DFT results

Calculations on PtWS₃Se [P3m1, No. 156] with vdW-DF3-opt2 yield a V/N of 19.1 Å^3/atom.
Calculations on 3R-TaSe₂ (at p = 4 GPa) with DFT (LDA) yield a V/N of 19.4 Å^3/atom. Measurements on TaSe2 (P63/mmc) at ambient pressure find a volume of 21.58 Å³/atom (diffraction).